DFT results

crystal & space group & system & theory & remark & result & experiment \\
\hline
Co1 Cu1 Pd2 Sn4 & P3m1 & - & HISS & - & density of states N(E) averaged over approximately E$_{F}$ ± 0.2 eV 0.398 states/eV per atom & - \\
B19 MoPt & - & - & LDA & - & density of states N(E) averaged over approximately E$_{F}$ ± 0.2 eV 0.742 states/eV per atom; mean carrier speed at the Fermi energy 3.650 10⁵ m/s & - \\
Cl2 Cu1 Mg2 O2 & I4/mmm & - & r²SCAN & - & density of states N(E) averaged over approximately E$_{F}$ ± 0.2 eV 0.120 states/eV per atom & - \\
Ni4 Ti1 & R-3m & - & PBEsol+SOC & - & density of states N(E) averaged over approximately E$_{F}$ ± 0.2 eV 1.497 states/eV per atom; max. atomic spin moment m$_{s}$ 0.577 Bohr magnetons; largest single-atom μ$_{orb}$ (magnitude) 0.047 Bohr magnetons & - \\
Nb4GaC2 & R-3m & +1% uniaxial strain along [11-20] & HSE & - & density of states N(E) averaged over approximately E$_{F}$ ± 0.2 eV 0.345 states/eV per atom & - \\
Hf1 Se4 Ta1 & P-3m1 & - & HSE06+D3(BJ) & - & density of states N(E) averaged over approximately E$_{F}$ ± 0.2 eV 0.315 states/eV per atom & - \\
Al1 Cu6 & R-3 & - & r²SCAN & - & density of states N(E) averaged over approximately E$_{F}$ ± 0.2 eV 0.293 states/eV per atom & - \\
CrFe3S4 & P-43m & - & optB88-vdW & - & density of states N(E) averaged over approximately E$_{F}$ ± 0.2 eV 0.789 states/eV per atom; degree of spin polarisation around E$_{F}$ -9.00 %; max. atomic spin moment m$_{s}$ 0.576 Bohr magnetons & - \\
Al1 Co2 Si2 & P-3m1 & - & HSE & - & density of states N(E) averaged over approximately E$_{F}$ ± 0.2 eV 0.219 states/eV per atom; polycrystalline shear modulus in the Voigt-Reuss-Hill approximation 111.2 GPa; VRH Young's modulus 282.3 GPa; single-crystal elastic constant C11 349.9 GPa; single-crystal elastic constant C12 104.7 GPa; single-crystal elastic constant C13 123.7 GPa & - \\
In2 Pb5 & R-3m & - & r²SCAN & - & density of states N(E) averaged over approximately E$_{F}$ ± 0.2 eV 0.519 states/eV per atom & - \\
NiPt4Ag3 & P3m1 & - & r²SCAN & - & density of states N(E) averaged over approximately E$_{F}$ ± 0.2 eV 0.718 states/eV per atom; degree of spin polarisation around E$_{F}$ -6.09 % & - \\
Mo3 Ti4 & R-3m & - & AM05 & - & density of states N(E) averaged over approximately E$_{F}$ ± 0.2 eV 1.663 states/eV per atom & - \\
Ni2 P2 Sr1 & I4/mmm & +2.4% (110) biaxial strain, out-of-plane dimension fixed & rMS-RPBEl & - & density of states N(E) averaged over approximately E$_{F}$ ± 0.2 eV 0.614 states/eV per atom; E(ε) − E(0) 8.381 meV per atom; ⟨σ$_{∥}$⟩ (tension positive) 3.454 GPa & - \\
Hf2 S2 Se4 V1 & Cm & +2% (001) biaxial strain, out-of-plane dimension fixed & vdW-DF2 & doubtful: the result may owe much to the strain of another method's geometry & density of states N(E) averaged over approximately E$_{F}$ ± 0.2 eV 0.488 states/eV per atom & - \\
Ni3C & P6322 & +2.25% biaxial strain in the (10-10) plane, other dimensions held & LDA & - & density of states N(E) averaged over approximately E$_{F}$ ± 0.2 eV 0.663 states/eV per atom & - \\
Cu5 In4 Pt1 & P3m1 & - & GAM & doubtful & density of states N(E) averaged over approximately E$_{F}$ ± 0.2 eV 0.397 states/eV per atom & - \\
C1 Fe2 Ru1 Zn1 & P4/mmm & [001] axis strained by +3.6%, remaining dimensions unchanged & r²SCAN & - & density of states N(E) averaged over approximately E$_{F}$ ± 0.2 eV 0.708 states/eV per atom; degree of spin polarisation around E$_{F}$ -42.42 %; max. atomic spin moment m$_{s}$ 2.421 Bohr magnetons & - \\
Co3 Ge4 Ni1 & C2/m & - & r²SCAN & - & density of states N(E) averaged over approximately E$_{F}$ ± 0.2 eV 0.441 states/eV per atom; polycrystalline shear modulus in the Voigt-Reuss-Hill approximation 88.11 GPa; VRH Young's modulus 224.2 GPa; Poisson's ratio ν$_{H}$ in the Hill approximation 0.272; aggregate compressional wave velocity V$_{P}$ 5.793 km s⁻¹; S-wave velocity of the polycrystalline material 3.242 km s⁻¹ & - \\
FeB2 & P6/mmm & - & LDA & - & density of states N(E) averaged over approximately E$_{F}$ ± 0.2 eV 0.679 states/eV per atom; mean carrier speed at the Fermi energy 3.274 10⁵ m/s; degree of spin polarisation around E$_{F}$ -41.26 %; max. atomic spin moment m$_{s}$ 0.535 Bohr magnetons & - \\
In2 N1 P1 & P4/nmm & under 2 GPa pressure & GGA-PBEsol & - & density of states N(E) averaged over approximately E$_{F}$ ± 0.2 eV 0.236 states/eV per atom & - \\
Al1 Co1 Cu1 & I4mm & - & OFR2 & - & density of states N(E) averaged over approximately E$_{F}$ ± 0.2 eV 0.465 states/eV per atom; mean carrier speed at the Fermi energy 4.040 10⁵ m/s & - \\
Co1 Fe1 Ti2 & P4/mmm & - & LDA & - & density of states N(E) averaged over approximately E$_{F}$ ± 0.2 eV 1.001 states/eV per atom; mean carrier speed at the Fermi energy 2.631 10⁵ m/s; max. atomic spin moment m$_{s}$ 0.000 Bohr magnetons & - \\
Al1 Cu5 & P2/m & - & HSE & - & density of states N(E) averaged over approximately E$_{F}$ ± 0.2 eV 0.204 states/eV per atom & - \\
L12 ZrPt$_{3}$ & Pm-3m & - & r²SCAN & - & density of states N(E) averaged over approximately E$_{F}$ ± 0.2 eV 0.156 states/eV per atom & - \\
Mn5 Ni3 Pd1 Pt1 & Amm2 & - & HSE & - & density of states N(E) averaged over approximately E$_{F}$ ± 0.2 eV 0.194 states/eV per atom; degree of spin polarisation around E$_{F}$ 26.25 %; max. atomic spin moment m$_{s}$ 4.149 Bohr magnetons & - \\
Al1 Au2 Ga4 In1 La2 & Pmm2 & - & HISS+SOC & - & density of states N(E) averaged over approximately E$_{F}$ ± 0.2 eV 0.195 states/eV per atom & - \\
Mo1 Ti1 V2 & Fm-3m & - & LAK & - & density of states N(E) averaged over approximately E$_{F}$ ± 0.2 eV 1.751 states/eV per atom; mean carrier speed at the Fermi energy 3.476 10⁵ m/s & - \\
Cu & - & - & GGA-PBEsol & - & density of states N(E) averaged over approximately E$_{F}$ ± 0.2 eV 0.296 states/eV per atom; mean carrier speed at the Fermi energy 10.96 10⁵ m/s; polycrystalline shear modulus in the Voigt-Reuss-Hill approximation 58.66 GPa; VRH Young's modulus 157.3 GPa; single-crystal elastic constant C11 204.2 GPa; single-crystal elastic constant C12 144.4 GPa & shear modulus 48.3 GPa (293 K, isotropic aggregate), Young's modulus 129.8 GPa (fcc), C11 168.4 GPa (single crystal, 300 K), C12 124.9 GPa (single crystal, extrapolated to 0 K) \\
IrSn4 & Ccce & -1% uniaxial strain along [001] & vdW-DF2 & doubtful & density of states N(E) averaged over approximately E$_{F}$ ± 0.2 eV 0.382 states/eV per atom & - \\
HfWO4 & I-4m2 & - & LDA & - & density of states N(E) averaged over approximately E$_{F}$ ± 0.2 eV 0.477 states/eV per atom & - \\
Mn2 Ni1 Ta3 & Cmmm & - & GGA-PBEsol & - & density of states N(E) averaged over approximately E$_{F}$ ± 0.2 eV 0.893 states/eV per atom & - \\
La2 P1 & I4/mmm & - & r²SCAN & - & density of states N(E) averaged over approximately E$_{F}$ ± 0.2 eV 1.185 states/eV per atom & - \\